{"formula": "HfZrO4 (HZO)", "sg": "Pc", "case": "(010) surface, thickness t = 15.2 Å", "xc": "DFT-PBE", "surface formation energy [J/m2]": 1.7}
{"formula": "VNbO4", "sg": "I-4m2", "case": "(100) surface, thickness t = 5.8 Å", "xc": "DFT-PBEsol", "magnetization M [μB/atom]": 0.2}
{"formula": "CuPt-ordered InGaAs2", "sg": "R3m", "case": "(11-20) surface, 4.2 Å film", "measured": "bulk Ga0.5In0.5As (alloy, F-43m): band gap = 0.75 eV", "xc": "DFT-PBEsol", "calculated direct gap E_g,dir [eV]": 1.705}
{"formula": "P (phosphorus)", "case": "nanosheet", "xc": "DFT-r2SCAN", "CBM depth below vacuum [eV]": 4.2}
{"formula": "InGaS3", "sg": "Cm", "case": "(010) surface, thickness t = 7.6 Å", "xc": "DFT-PBE", "mean NN distance [Å]": 2.340, "slab thickness between the outermost nuclei [Å]": 7.244, "minimum atomic pair distance r_min [Å]": 2.219}
{"formula": "zinc-blende CdS", "sg": "F-43m", "measured": "volume = 24.81 Å³/atom (diffraction)", "xc": "CHGNet 0.3.0 (machine-learned potential)", "mean atomic volume [Å^3/atom]": 26}
{"formula": "ScLa2AlO6", "sg": "R-3", "xc": "DFT (LDA)", "ε_s": 31}
{"formula": "TaGe2Sb", "sg": "R3m", "case": "(11-20) surface, thickness t = 7.3 Å", "xc": "DFT-r2SCAN", "calculated energy band gap [eV]": 0.0}